Calculated properties

r²SCAN+rVV10 predicts that the $\mathrm{Sr_{Y}}$ defect in Al1 N4 Sc2 Y1 (space group P2/m, monoclinic) (1-in-4 replacement) has a calculated widest gap near the Fermi level of 0.784 eV and a calculated gap between filled and empty levels of 0.000 eV.

DFT-LDA gives the neutral $\mathrm{As_{i}}$ defect in Al4 As2 Ga1 P3 (space group Cm, monoclinic) (30-atom host supercell) a calculated widest gap near the Fermi level of 0.317 eV and a calculated gap between filled and empty levels of 0.000 eV.

MS2 predicts that Bi1 Se1 Te1 Tl1 (space group R3m, rhombohedral) has a calculated widest gap near the Fermi level of 0.281 eV and a calculated gap between filled and empty levels of 0.281 eV.

PBEsol+D3(BJ) predicts that the $\mathrm{As_{S}}$ defect (site 4 of 4) in B4 S7 Sr1 (space group Pmn2$_1$, orthorhombic) (7.14% As-doped) has a calculated widest gap near the Fermi level of 1.159 eV and a calculated gap between filled and empty levels of 0.513 eV.

HSE06 hybrid DFT gives La substituting for Ba (12-fold site) in Ba3SrNb2O9 (space group P-3m1) (1 in 6) a calculated widest gap near the Fermi level of 4.145 eV and a calculated gap between filled and empty levels of 0.000 eV.

GFN1-xTB (tight binding) gives the $\mathrm{Si_{B}}$ defect in c-boron monoarsenide (1-in-27 replacement) a calculated widest gap near the Fermi level of 1.244 eV and a calculated gap between filled and empty levels of 0.000 eV. Measurements on undoped BAs (F-43m) find a band gap of 1.8 eV (approximate value).

DFT (PBEsol) predicts that the $\mathrm{Al_{Si}}$ defect (site 5 of 5) in C6 Si5 Sn1 (space group P3m1, trigonal) (1-in-15 replacement) has a calculated widest gap near the Fermi level of 1.296 eV and a calculated gap between filled and empty levels of 0.000 eV.

HSE03 gives Mo1 S1 Se1 (space group P$\bar{6}$m2, hexagonal) a calculated widest gap near the Fermi level of 1.023 eV and a calculated gap between filled and empty levels of 1.023 eV. When Mo1 S1 Se1 (P3m1) is measured, the optical gap is 1.68 eV (film, 1 layer, photoluminescence).